DFT results

[r2SCAN+U] rhombohedral Na3CaFe2(PO4)3 (#167): shear modulus = 29 GPa, Young's modulus = 79 GPa
[r2SCAN] ScRh2In (I4/mmm): shear modulus = 71 GPa, Young's modulus = 186 GPa
[r2SCAN] SeO2 (P42/mbc): shear modulus = 13 GPa, Young's modulus = 33 GPa
[r2SCAN] rhombohedral CaTiTa3V2Co2Ru4Sb7 (#160): shear modulus = 59 GPa, Young's modulus = 153 GPa
[r2SCAN+rVV10] cubic KRaHgAs (#216): shear modulus = 16 GPa, Young's modulus = 40 GPa
[r2SCAN] orthorhombic ZnAlSbTe (#29): shear modulus = 28 GPa, Young's modulus = 71 GPa
[r2SCAN+U] monoclinic Ni(ClO3)2 (#4): shear modulus = 17 GPa, Young's modulus = 43 GPa
[PBEsol] cubic La8BiP6S (#225): shear modulus = 44 GPa, Young's modulus = 112 GPa
[PBEsol] tetragonal Ca4RuSi (#129): shear modulus = 20 GPa, Young's modulus = 48 GPa
[r2SCAN] hexagonal YCu4Zn (#187): shear modulus = 46 GPa, Young's modulus = 123 GPa
[r2SCAN+rVV10] AgMg2GaSe4 (I-42m): shear modulus = 17 GPa, Young's modulus = 46 GPa
[r2SCAN] tetragonal Lu2CN (#123): shear modulus = 116 GPa, Young's modulus = 281 GPa
[r2SCAN+U] triclinic Li4WO5 (#2): shear modulus = 61 GPa, Young's modulus = 151 GPa
[r2SCAN+D4] rhombohedral Ga4HfSe6 (#166): shear modulus = 18 GPa, Young's modulus = 45 GPa
[r2SCAN] V6ReFe3 (R-3m): shear modulus = 81 GPa, Young's modulus = 211 GPa
[r2SCAN] triclinic FeOs2GaAlSi3 (#2): shear modulus = 122 GPa, Young's modulus = 305 GPa
[r2SCAN] B2 FeCo (#221): shear modulus = 118 GPa, Young's modulus = 297 GPa
[r2SCAN+rVV10] La4O (Pm-3m): shear modulus = 25 GPa, Young's modulus = 64 GPa
[r2SCAN+rVV10] orthorhombic CsB3Se5 (#19): shear modulus = 10 GPa, Young's modulus = 23 GPa
[PBEsol] tetragonal Ti4Nb2GaAlH2 (#139): shear modulus = 60 GPa, Young's modulus = 159 GPa
[r2SCAN+rVV10] rhombohedral Ga7GeAs3S4 (#160): shear modulus = 40 GPa, Young's modulus = 98 GPa
[r2SCAN+rVV10] orthorhombic Zn2AsI (#33): shear modulus = 19 GPa, Young's modulus = 49 GPa
[r2SCAN] orthorhombic TiZnGe (#63): shear modulus = 54 GPa, Young's modulus = 139 GPa
[r2SCAN+rVV10] SrAg4Sb2 (R-3m): shear modulus = 14 GPa, Young's modulus = 38 GPa
[r2SCAN] trigonal KSc4B4O2N (#164): shear modulus = 122 GPa, Young's modulus = 292 GPa
[r2SCAN+rVV10] Be2SiS4 (I-4): shear modulus = 53 GPa, Young's modulus = 128 GPa
[r2SCAN] orthorhombic Sr5La2Bi2MgAlO9 (#65): shear modulus = 35 GPa, Young's modulus = 88 GPa
[r2SCAN] rhombohedral Na3AlF6 (#146): shear modulus = 28 GPa, Young's modulus = 71 GPa; vs expt.: Na3AlF6 (P21/c): shear modulus = 27 GPa (polycrystal, 99.5% dense, resonance frequency and static compression), Young's modulus = 68 GPa (polycrystal, 99.5% dense, resonance frequency and static compression)
[r2SCAN] hexagonal La3PdGa3Si2 (#189): shear modulus = 49 GPa, Young's modulus = 123 GPa
[r2SCAN] CsHf3Bi5 (P6/mmm): shear modulus = 13 GPa, Young's modulus = 33 GPa
[r2SCAN+rVV10] WB2S4 (P-3m1): shear modulus = 43 GPa, Young's modulus = 103 GPa
[r2SCAN] orthorhombic Lu2CrTh3O12 (#67): shear modulus = 58 GPa, Young's modulus = 158 GPa